Calculated properties

In the lab, HfTiO4 (orthorhombic alpha-PbO2 type, disordered, Pbcn) shows a formation enthalpy of -2034 kJ/mol (powder, 298 K, oxide-melt solution calorimetry with tabulated oxide enthalpies). LDA gives ordered Hf$_{0.5}$Ti$_{0.5}$O$_{2}$ [I4$_{1}$md] (remark: doubtful: it includes the strain energy of another functional's geometry) a heat of formation of -3.63 eV/atom.